Computed values

| Formula | Symmetry | Theory | Result | measured |
|---|---|---|---|---|
| LiCuMnS2 | Fdd2 | HSE06 | maximum local magnetic moment 4.25 μB; saturation magnetization 0.00 T; energy advantage of parallel spin alignment over the best alternative arrangement -73 meV per magnetic atom | - |
| Tl3SbS4 | I-43m | r2SCANh | V/N 29.4 Å3/atom | Tl3SbS4 (P1): volume = 27.74 Å³/atom (diffraction) |
| V3Fe2RuSb3 | Imm2 | r2SCAN+rVV10 | ρ 8.00 g/cc; energy above the convex hull of competing phases 59 meV/atom; atomisation energy per atom 4.59 eV per atom; total density of states (TDOS) at E_F 0.10 per eV per atom | - |
| V6PtAu | Pm-3 | r2SCAN | calculated band-gap energy 0.00 eV | - |
| FeMoF6 | P4/m | r2SCAN+U | magnetization M 0.00 μB/atom | - |
| Ti3SnB4 | P-6m2 | r2SCAN | magnetization M 0.00 μB/atom | - |
| LiMgAlF6 | P312 | DD-r2SCANH | bandgap difference (lowest direct − fundamental, DD-r2SCANH) 0.00 eV | - |
| Cs2SnAs2 | Ibam | r2SCAN | V/N 40.5 Å3/atom | volume = 39.40 Å³/atom (diffraction) |
| TlF3 | Fm-3m | HSE06 | V/N 10.5 Å3/atom | TlF3 (Pnma): volume = 12.40 Å³/atom (diffraction) |
| orthorhombic CsAgCl2 | - | HSE06 | calculated minimum direct band gap 4.13 eV; ρ 4.17 g/cc; energy above the convex hull of competing phases 6 meV/atom | - |
| Rb2Mn5S6 | F222 | PBE | magnetization M 0.38 μB/atom | - |
| AgHgSCl | P2/m | r2SCAN+rVV10 | ρ 6.47 g/cc; energy above the convex hull of competing phases -19 meV/atom; atomisation energy per atom 2.56 eV per atom | - |
| TlInThF6 | P-6 | HSE06 | calculated band-gap energy 3.44 eV | - |
| Mn2O3 | Pca21 | r2SCAN+U | formation energy -1.94 eV per atom | Mn2O3 (cubic, Ia-3): formation enthalpy = -958 kJ/mol (298 K) |
| RbMn3CrO8 | P-3m1 | r2SCAN+rVV10 | shear modulus G 31 GPa; elastic modulus 79 GPa | - |
| Ti5Al8 | C2/m | r2SCAN | ρ 3.62 g/cc; atomisation energy per atom 4.38 eV per atom; total density of states (TDOS) at E_F 0.53 per eV per atom | - |